Simulation summary

When dicobalt boride (space group I4/mcm, tetragonal) (at 2.5 GPa) is calculated with HSE06, the magnetization M is 0.97 μB per atom. As measured, Co2B (I4/mcm) at ambient pressure has a saturation moment per atom of 0.5222 μB (single crystal, easy-axis spontaneous magnetization from Arrott-Belov plots).

When Zr3PtS6Se2 (space group P3m1) is calculated with r²SCAN+rVV10, the E$_{form}$ is -1.47 eV atom⁻¹.

We ran rVV10 on SbSeCl (space group Cm, monoclinic) and found that its energy per atom referenced to the P21/m atomic arrangement is -4.626 meV/atom.

We ran MACE-MPA-0 (machine-learned potential) on YbMn2Sn2 (space group I4/mmm) (remark: not the ground state) and found that its shear modulus (VRH average) is 20.33 GPa, its E$_{Hill}$ is 51.37 GPa, its c$_{11}$ is 43.78 GPa, its c$_{12}$ is 27.80 GPa, its c$_{13}$ is 24.81 GPa and its c$_{33}$ is 99.07 GPa.

When the Ag-Cu-Ni-Sn compound Ag$_4$CuNiSn$_2$ (space group Pm, monoclinic) (-1% uniaxial strain along [100]) is calculated with BLYP (remark: doubtful: it relaxed to a cell whose proportions differ from the given one's by over 8%), the density of states N(E) averaged over approximately E$_F$ ± 0.2 eV is 0.394 states/eV per atom, the strain energy is 0.147 meV/atom and the axial stress under uniaxial loading (tensile positive) is -0.247 GPa.

When HfZr5C6 (space group P6/mmm) is calculated with SevenNet-0 (machine-learned potential), the K$_0$ is 231 GPa.

When Pb5Se4Te (space group I4/mmm) is calculated with r2SCAN, the lattice parameter a is 4.427 Å, the length of lattice vector c is 31.24 Å, the ρ$_{calc}$ is 8.024 g/cm^3 and the mean nearest-neighbour distance is 3.080 Å.

When Sc5SeTe4 (space group R-3m) is calculated with r2SCAN, the ρ$_{calc}$ is 5.529 g/cm^3, the mean nearest-neighbour distance is 2.864 Å, the lattice parameter a is 4.098 Å, the length of lattice vector c is 50.44 Å and the avg. NN distance at the Te site (6 neighbors) is 2.954 Å.